When monoclinic ZnZr₂ (space group #12) is calculated with PET-OMat-S (machine-learned potential), the V/N is 20.5 Å3/atom.

When rhombohedral BiMg₂O₆Sb (space group #148) is calculated with PBEsol+U+D3(BJ), the V/N is 12.4 Å3/atom.

When orthorhombic MgSiN2 (space group Pna21) is calculated with MACE-MPA-0 (machine-learned potential), the V/N is 10.9 Å3/atom.

When monoclinic ordered Mg₀.₅Cd₀.₂₅Hg₀.₂₅Se (space group #6) is calculated with SevenNet-0 (machine-learned potential), the V/N is 30.0 Å3/atom.

We ran optPBE-vdW on hexagonal InPd₅ (space group #187) and found that its V/N is 16.6 Å3/atom.

When orthorhombic Al₂As₃BiGa₂ (space group #42) is calculated with PET-MAD-S 1.6 (machine-learned potential), the V/N is 24.9 Å3/atom.

When V2NAs (space group P63/mmc) is calculated with TPSS, the V/N is 11.7 Å3/atom.

We ran GFN1-xTB (tight binding) on orthorhombic ordered Sn₀.₅Ge₀.₂₅Si₀.₂₅ (space group #25) and found that its V/N is 27.6 Å3/atom.

We ran r²SCAN+SOC on ZrTaIr2 (space group Pm) and found that its V/N is 17.3 Å3/atom.

When Ta6C5 (space group C2/m) is calculated with r2SCAN, the V/N is 12.0 Å3/atom.

When Y2ZnIn (space group P4/mmm) is calculated with HISS, the V/N is 24.6 Å3/atom.

When monoclinic B₄LuY₃ (space group #8) (ε_biax = -0.8% in the (001) plane) is calculated with MS-B86bl, the V/N is 17.8 Å3/atom.

When TiO2 (P42/mnm) is measured, the volume is 10.41 Å³/atom (diffraction). We ran CHGNet 0.3.0 (machine-learned potential) on rutile (titanium dioxide) and found that its V/N is 10.7 Å3/atom.

We ran r2SCAN on trigonal CdCl₆SbTl (space group #149) and found that its V/N is 31.8 Å3/atom.

When Sb (R-3m) is measured, the volume is 29.96 Å³/atom (4 K, diffraction). We ran SCAN on Sb (space group I4/mmm) and found that its V/N is 27.3 Å3/atom.

When Ti4GeSi (space group I422) is calculated with LDA, the V/N is 15.0 Å3/atom.